First-principles data

Task: estimate the r2SCAN+rVV10 result for a neutral vacancy on the Th sublattice in PbThRb₂S₄ [P2/m] (32-atom host supercell, chemical potentials taken from the elemental phases).
Answer: E_form 10.39 eV

Task: estimate the WC result for W substituting for V in Nb6VPd [I4/mmm] (1 in 4).
Answer: D(E) averaged from about 0.4 eV below to about 0.4 eV above EF 1.004 states/eV per atom

Task: estimate the TM result for an Au substitutional on Rh in NiRh₃La₂ [R-3m] (1/12 substitution).
Answer: D(E) averaged from about 0.4 eV below to about 0.4 eV above EF 0.664 states/eV per atom

Q: What does DFT (r2SCAN) give for LaYRu4 [F-43m]?
A: The lattice parameter a is 7.599 Å.

Q: What does hybrid DFT (HSE06) give for a neutral H interstitial defect in AuMnO₃ [P2₁/m] (30-atom host supercell, chemical potentials taken from the elemental phases) (remark: not the ground state; doubtful: it includes the strain energy of another functional's geometry)?
A: The E_form is -0.42 eV.

Task: estimate the r2SCAN+SOC result for a neutral Ga-on-La antisite defect (8-fold site) in Ga₄YLa₃ [P4/mmm] (32-atom supercell).
Answer: D(E) averaged from about 0.4 eV below to about 0.4 eV above EF 0.611 states/eV per atom

Task: estimate the MGGAC result for the (10-11) surface of PtAg2 [P-3m1] (4.6 Å film).
Answer: D(E) averaged from about 0.2 eV below to about 0.2 eV above EF 0.443 states/eV per atom

Q: What does TASK give for MoNbTa₂S₈ [Pmm2]?
A: The D(E) averaged from about 0.4 eV below to about 0.4 eV above EF is 0.469 states/eV per atom.

Q: What does DFT (r2SCAN) give for a Zr substitutional on Ga in wolframite-type TaGaO₄ [P2/c] (doped with 25% zirconium)?
A: The calculated largest Eg near the Fermi energy is 3.794 eV and the calculated HOMO-LUMO gap is 0.000 eV.
When undoped TaGaO4 (P2/c) is measured, the band gap is 4.61 eV (powder, diffuse reflectance).

Q: What does MACE-MPA-0 (machine-learned potential) give for Ni₂KSb₂P₂ [Immm] (remark: without LO-TO splitting)?
A: The highest phonon wavenumber at q = 0 (without LO–TO splitting) is 313 cm-1.

Q: What does DFT-LDA give for a sheet of TaNi2Te3 [P21/m] (2 layers)?
A: The calculated band gap Eg is 0.00 eV.

Task: estimate the DFT (r2SCAN) result for the (11-20) face of GaTi₂C [R3m] (t_film = 4.6 Å).
Answer: average nearest-neighbor distance 2.193 Å, height difference between the highest and lowest nuclei in the film 2.951 Å and shortest interatomic distance d_min 2.003 Å

Task: estimate the DFT (r2SCAN) result for Ga₂In₅P₅As₂ [Imm2].
Answer: lattice parameter a 4.115 Å, lattice parameter b 4.122 Å and unit-cell edge length c 41.02 Å

Q: What does DFT (r2SCAN) give for a Cr substitutional on Mo (14-fold site) in FeMo₃Nb₄ [Pmmm] (1/12 substitution)?
A: The D(E) averaged from about 0.4 eV below to about 0.4 eV above EF is 0.745 states/eV per atom, the spin polarization near the Fermi level is 5.09 % and the maximum local spin moment is 2.167 μ_B.

Q: What does DFT-LDA give for a neutral vacancy on the Cu sublattice (5-fold site) in Zn₄Cu₃La₂Mg [P-4m2] (30-atom supercell) (remark: doubtful: the cells may differ in a second way, such as a distortion that only some of them made, so their differences needn't come from the stated change)?
A: The D(E) averaged from about 0.4 eV below to about 0.4 eV above EF is 0.676 states/eV per atom.

Q: What does PBEsol+DMFT give for PbTi₂N [R-3m]?
A: The calculated band gap Eg is 0.00 eV.

Task: estimate the DFT (PBEsol) result for Si substituting for C in CdC2O4 [P21/c] (25% Si).
Answer: calculated largest Eg near the Fermi energy 2.408 eV and calculated HOMO-LUMO gap 2.408 eV

Task: estimate the PET-OMat-S (machine-learned potential) result for W₂Zr₂C₃ [R-3m].
Answer: ΔEf -0.52 eV per atom

Q: What does DFT (r2SCAN) give for a C substitutional on B in Ir₅Mg₂B₂Ge [P4/mbm] (1/8 substitution)?
A: The lattice parameter a is 9.407 Å, the unit-cell edge length c is 2.918 Å, the mean distance between the dopant and its 6 nearest neighbours is 2.154 Å and the change in average atomic volume is -0.082 %.

Task: estimate the hybrid DFT (HSE06) result for a Li substitutional on Ti in Co₇Ti₄Ge₆ [Im-3m] (1/8 substitution).
Answer: D(E) averaged from about 0.4 eV below to about 0.4 eV above EF 0.289 states/eV per atom

Task: estimate the HISS result for the (001) face of AlIn₂ [C2/c] (t_film = 8.9 Å).
Answer: WF 4.01 eV

Task: estimate the DFT (PBEsol) result for Na₂Ba₂SeSF₂ [Imma].
Answer: conduction-band effective mass 0.34 m_e

Task: estimate the DFT (PBEsol) result for the (110) surface of Nb2Mo3 [P4/mmm] (4.5 Å film).
Answer: WF 4.48 eV

Task: estimate the hybrid DFT (HSE06) result for the (11-20) face of Al₃Pt₂ [P-3m1] (t_film = 6.3 Å).
Answer: calculated band gap Eg 0.00 eV